DFT results

rVV10 predicts that a 2D form of HHfITe in R3m, rhombohedral (N = 2 layers) has a cleavage energy of 0.48 J/m^2.

DFT-PBEsol predicts that TiPd3Zn2 in P4/mmm has a N(E) within ~0.4 eV of EF of 0.535 states/eV per atom, a spin polarization P close to the Fermi level of 1.59 % and a largest single-site spin moment (m_max) of 0.346 μB.

HSE06+D3(BJ) predicts that a silicon substitutional on arsenic (Si_As) in AsSbTe3 in Pnma, orthorhombic (on 1 of 8 sublattice sites) (remark: doubtful) has a calculated largest Eg near the Fermi energy of 0.286 eV.

BEEF-vdW predicts that a bismuth substitutional on sulfur (Bi_S) in S2Se8Zr5 in P-1, triclinic (on 1 of 4 sublattice sites) has a calculated HOMO-LUMO energy gap ΔEHL of 0.000 eV.

MS-B86bl gives quaternary Heusler CoMnRhSn in F-43m, cubic a N(E) within ~0.2 eV of EF of 0.293 states/eV per atom, an average band velocity magnitude at EF of 6.391 10⁵ m/s, a spin polarization P close to the Fermi level of 63.22 % and a largest single-site spin moment (m_max) of 3.604 μB.

DFT-PBEsol gives BaSF in C2/m a formation energy from the elements of -2.71 eV/atom.

DFT-r2SCAN predicts that an iron substitutional on platinum (Fe_Pt) in Pt-Au-Cu-In compound PtAuCuIn in I-4m2, tetragonal (on 1 of 8 sublattice sites) has a cell length a of 4.026 Å, a length of lattice vector c of 7.909 Å, a mean dopant–neighbour distance over the 12 closest atoms of 2.805 Å and a ΔV_atom/V_atom of -0.164 %.

DFT-HSE06 gives the neutral silver vacancy (V_Ag) in barium lanthanum silver sulfide BaLaAgS3 in C2/m, monoclinic (vs. pure elements, 36 atoms/cell) (remark: doubtful: it includes the strain energy of another functional's geometry) a ΔEf of 1.49 eV.

DFT-PBEsol predicts that C4HfSi2W in P3m1, trigonal has a lowest zone-centre optic mode frequency (negative when imaginary) of 50.37 cm⁻¹.

DFT-HSE06 gives the Ta-Ir compound Ta4Ir5 in I4/mmm, tetragonal (remark: doubtful: the cell's symmetry or starting geometry may have kept it from a lower structure) a N(E) within ~0.4 eV of EF of 0.498 states/eV per atom.

rVV10 predicts that the tin zinc oxide Sn2ZnO3 in Pmn21, orthorhombic has a lowest zone-centre optic mode frequency (negative when imaginary) of 22.05 cm⁻¹.

DFT-r2SCAN predicts that the yttrium gallium aluminum nitride YGa3Al2N6 in P2, monoclinic has a strong optical absorption onset E_onset at 10 μm⁻¹ of 3.995 eV, an optical reflectivity at a wavelength of 589 nm of 17.35 %, a refractive index at a wavelength of 589 nm of 2.428, an absorption index k at 589 nm of 0.000, a refractive index at a wavelength of 193 nm of 2.826 and an absorption index k at 193 nm of 1.431.

DFT-PBEsol gives a molybdenum substitutional on zirconium (Mo_Zr) (5-fold site) in zirconium nitride Zr4N3 in P-1, triclinic (on 1 of 16 sublattice sites) a N(E) within ~0.4 eV of EF of 0.412 states/eV per atom.

DFT-r2SCAN gives calcium iridate (CaIrO3) in R-3, rhombohedral a formation energy from the elements of -1.79 eV/atom.

DFT-PBEsol predicts that a neutral scandium-on-selenium antisite (Sc_Se) (next to 1 Ca and 5 Sc) in calcium scandium selenide CaScSe2 in P4/nmm, tetragonal (vs. pure elements, 32 atoms/cell) has a ΔEf of 6.41 eV.

DFT-PBEsol gives the Eu-Ag compound EuAg5 in P6/mmm, hexagonal a cell length a of 5.549 Å and a length of lattice vector c of 4.580 Å. Measurements on EuAg5 (P6/mmm) find a = 5.62, c = 4.644 Å (diffraction).

DFT-r2SCAN gives a manganese substitutional on cobalt (Mn_Co) (site 2 of 2) in iron cobalt nickel selenide FeCo2NiSe6 in R3, rhombohedral (on 1 of 6 sublattice sites) a cell length a of 6.167 Å, a length of lattice vector c of 15.87 Å, a mean dopant–neighbour distance over the 6 closest atoms of 2.535 Å and a ΔV_atom/V_atom of 4.571 %.

MACE-MPA-0 (machine-learned potential) gives a silicon substitutional on germanium (Si_Ge) (5-fold site) in calcium iridium zinc germanide Ca2Ir4ZnGe3 in C222, orthorhombic (on 1 of 9 sublattice sites) a ΔE_sub of -0.79 eV.

GAM predicts that As3Ga5PSb(11-20) in R3m, rhombohedral (6.1 Å thin film) has an EA of 4.47 eV.

DFT-HSE06 gives the cesium vanadium chloride CsVCl6 in F-43m, cubic a formation energy from the elements of -1.36 eV/atom.

DFT-HSE06 predicts that a (001) slab of tungsten phosphide WP4 in C2/c, monoclinic (8.1 Å thin film) (remark: doubtful: it includes the strain energy of another functional's geometry) has a specific surface energy of 1.20 J/m^2.

DFT-r2SCAN gives a lead substitutional on vanadium (Pb_V) in L12 Co3V (on 1 of 8 sublattice sites) a ΔE_sub of 3.22 eV.

DFT-PBEsol gives a (100) slab of Mg-Sn compound Mg7Sn in I4/mmm, tetragonal (4.5 Å thin film) a specific surface energy of 0.77 J/m^2.

DFT (LDA) predicts that VIrCoAl in F-43m (remark: doubtful: it includes the strain energy of another functional's geometry) has a formation energy from the elements of -0.54 eV/atom.